Calculations on Sr₂OF₂ in Cmmm, no. 65 with SevenNet-l3i5 (machine-learned potential) yield an atomic volume of 18 Å³/atom.
With PET-OMat-S+D3(BJ) (machine-learned potential), we obtain for In₃GaTeSe₃ in P3m1, no. 156 (+1.2% biaxial strain in the (0001) plane) an atomic volume of 30 Å³/atom.
Calculations on ZrMoO₅ in Pmn2₁, no. 31 with PET-OMAD-S (machine-learned potential) yield an atomic volume of 14 Å³/atom.
Calculations on Nb2TiVO8 in Cm (-0.75% uniaxial strain along [010]) with MACE-MPA-0 (machine-learned potential) yield an atomic volume of 13 Å³/atom.
Calculations on Fe7Co in Im-3m (-2% biaxial strain in the (001) plane) with r²SCAN yield an atomic volume of 11 Å³/atom.
Calculations on ScAu₂ in I4/mmm, no. 139 with MACE-MPA-0 (machine-learned potential) yield an atomic volume of 19 Å³/atom.
Experiment gives unstrained Ni3Pb2S2 (R-3m) a volume of 17.51 Å³/atom (diffraction). With SCAN, we obtain for Ni3Pb2S2 in R-3m (+3% biaxial strain in the (0001) plane) an atomic volume of 18 Å³/atom.
Calculations on SbNbTe₄ in P-6m2, no. 187 with LDA yield an atomic volume of 27 Å³/atom.
With SevenNet-0 (machine-learned potential), we obtain for BaSnCO in P3m1 (at 3 GPa) an atomic volume of 20 Å³/atom.
Calculations on MgB2H8 in P42nm with MACE-MPA-0 (machine-learned potential) yield an atomic volume of 9 Å³/atom.
In the lab, LiF (Fm-3m) shows a volume of 8.17 Å³/atom (diffraction). Calculations on LiF with SevenNet-l3i5 (machine-learned potential) yield an atomic volume of 9 Å³/atom.
Experiment gives unstrained ZrGeO4 (I41/a) a volume of 10.41 Å³/atom (diffraction). Calculations on ZrGeO₄ in I-4m2, no. 119 (+1.5% biaxial strain in the (110) plane) with MACE-MPA-0+D3(BJ) (machine-learned potential) yield an atomic volume of 13 Å³/atom.
With LAK, we obtain for SnGeO₄ in F-43m, no. 216 an atomic volume of 25 Å³/atom.
Calculations on Ge₂SeTe in Cm, no. 8 with r²SCAN yield an atomic volume of 26 Å³/atom.
With r²SCAN, we obtain for CsK in Pm-3m, no. 221 an atomic volume of 98 Å³/atom.
With MACE-MPA-0 (machine-learned potential), we obtain for Ga₃AsSb₂ in I-4m2, no. 119 (+1.5% biaxial strain in the (001) plane) an atomic volume of 28 Å³/atom.